First-principles data

crystal	symmetry	system	method	remark	result	measured
CuAu-I AlGaAs2	-	biaxially strained by -1.5% in the (100) plane	optPBE-vdW	-	E(ε) − E(0) 4.804 meV atom⁻¹; avg. in-plane stress (+ = tension) -2.126 GPa	-
Cs2SrZn2S4	C2/m	-	revTPSS	doubtful: it includes the strain energy of another functional's geometry	formation energy from the elements -1.28 eV atom⁻¹	-
Au3Sr2Si	#25	-	r2SCAN	-	average DOS within approximately ±0.2 eV of the Fermi level 0.408 states/eV per atom; unscreened plasma energy averaged over polarisation directions 4.214 eV; orientation-averaged ρλ product 19.03 10⁻¹⁶ Ω m²	-
ScInRb2S4	#10	-	MACE-MPA-0 (machine-learned potential)	-	lowest optical-branch frequency at the BZ center (negative for an imaginary mode) 52.43 cm^-1	-
CdAlAsTe	R3m	-	PBEsol	-	hole effective mass (harmonic mean over directions) 0.143 m_e; G_Hill 23.35 GPa; Hill-averaged Young's modulus 61.15 GPa; c11 85.75 GPa; c12 34.48 GPa	-
SnAgY	#187	-	PBEsol	-	formation energy from the elements -0.63 eV atom⁻¹	-
In3AlAsP3	Pmm2	-	LDA	-	theoretical Eg^dir 0.701 eV	-
AgAlS2	P3m1	-	MACE-MPA-0+D3(BJ) (machine-learned potential)	-	atomic volume 18.1 Å3/atom	volume = 18.14 Å³/atom (diffraction)
AlHgAgTe3	#8	-	r²SCAN+rVV10	-	atomic volume 31.7 Å3/atom	-
NbCo2Si2	#139	-	r2SCAN	-	bulk resistivity at room temperature 13.6 μΩ-cm	-
AlCa3O	#221	uniaxial strain ∥ [110]: +0.5%	LDA	-	lowest optical-branch frequency at the BZ center (negative for an imaginary mode) 145.6 cm^-1	-
Ga7AlN8	P3m1	-	PBEsol	-	theoretical band gap Eg 2.03 eV	-
PbHgCu2SSe3	#8	-	r2SCAN	-	lowest optical-branch frequency at the BZ center (negative for an imaginary mode) 38.95 cm^-1	-
Hf3Si4C7	R3m	-	PBEsol	doubtful	mean clamped-ion dielectric constant 12.69; long-wavelength index of refraction (isotropic average) 3.562	-
Ga2Al2N3P	Cmm2	-	HSE06	-	atomic volume 12.9 Å3/atom	-
RuNb3Ti	#160	-	SCAN	doubtful: it includes the strain energy of another functional's geometry	formation energy from the elements -0.24 eV atom⁻¹	-